Computed values

EAM (force field) predicts that CuCoFe2 (#47) has a shear modulus (Hill average) of 40.55 GPa, a Young's modulus (Hill average) of 110.4 GPa, a Poisson's ratio (Hill average) of 0.361, a longitudinal speed of sound in a polycrystal of 4.734 km/s, a transverse speed of sound in a polycrystal of 2.210 km/s and an elastic Debye temperature of 326.2 K.

MACE-MPA-0 (machine-learned potential) predicts that Zn6MgO7 (#12) has a shear modulus (Hill average) of 69.66 GPa, a Young's modulus (Hill average) of 184.7 GPa, a Poisson's ratio (Hill average) of 0.325, a longitudinal speed of sound in a polycrystal of 6.589 km/s, a transverse speed of sound in a polycrystal of 3.352 km/s and an elastic Debye temperature of 517.2 K.

SevenNet-0 (machine-learned potential) predicts that Pb3GeSn2 (#44) (remark: doubtful: it relaxed to a cell whose proportions differ from the given one's by over 8%) has a shear modulus (Hill average) of 3.59 GPa, a Young's modulus (Hill average) of 10.37 GPa, a Poisson's ratio (Hill average) of 0.442, a longitudinal speed of sound in a polycrystal of 2.278 km/s, a transverse speed of sound in a polycrystal of 0.733 km/s and an elastic Debye temperature of 73.53 K.

PET-OMat-S (machine-learned potential) gives Ni4Pt3PdSi8 (#6) a shear modulus (Hill average) of 61.23 GPa, a Young's modulus (Hill average) of 163.3 GPa, a Poisson's ratio (Hill average) of 0.333, a longitudinal speed of sound in a polycrystal of 5.311 km/s, a transverse speed of sound in a polycrystal of 2.656 km/s and an elastic Debye temperature of 370.1 K.

PET-OMat-S (machine-learned potential) predicts that trigonal Te (remark: doubtful: it relaxed to a cell whose proportions differ from the given one's by over 8%) has a shear modulus (Hill average) of 11.55 GPa, a Young's modulus (Hill average) of 29.91 GPa, an elastic constant C11 of 32.25 GPa, an elastic constant C12 of 15.27 GPa, an elastic constant C13 of 20.53 GPa and an elastic constant C33 of 49.24 GPa. In experiments on Te (P3121), the shear modulus is 15.7 GPa (A8), the Young's modulus is 41 GPa, the C11 is 32.7 GPa (single crystal, 295 K, sound velocity), the C12 is 8 GPa, the C13 is 24.9 GPa (single crystal) and the C33 is 70.8 GPa (trigonal, single crystal, 298 K).

LAK predicts that 3C-SiC (#216) has a shear modulus (Hill average) of 210.7 GPa, a Young's modulus (Hill average) of 479.0 GPa, an elastic constant C11 of 417.9 GPa, an elastic constant C12 of 120.5 GPa and an elastic constant C44 of 266.2 GPa. Experiment gives it a shear modulus of 192 GPa (zinc blende (3C, beta), quoted earlier experiment), a Young's modulus of 440 GPa (3C), a C11 of 390 GPa (cubic), a C12 of 142 GPa (zinc blende (3C, beta), quoted earlier experiment) and a C44 of 256 GPa (cubic).

EAM (force field) predicts that fcc Ni has a shear modulus (Hill average) of 85.49 GPa, a Young's modulus (Hill average) of 221.3 GPa, an elastic constant C11 of 244.4 GPa, an elastic constant C12 of 147.2 GPa, an elastic constant C44 of 124.7 GPa and a Poisson's ratio (Hill average) of 0.295. In experiments on it, the shear modulus is 77 GPa (annealed), the Young's modulus is 214 GPa (cold drawn), the C11 is 246.5 GPa (fcc), the C12 is 150 GPa (rounded values), the C44 is 124.7 GPa (fcc) and the Poisson's ratio is 0.31 (polycrystal, 295 K).

SevenNet-0 (machine-learned potential) gives In6P5As (#156) a shear modulus (Hill average) of 27.72 GPa, a Young's modulus (Hill average) of 71.26 GPa, an elastic constant C11 of 98.73 GPa, an elastic constant C12 of 39.87 GPa, an elastic constant C13 of 34.61 GPa and an elastic constant C33 of 85.02 GPa.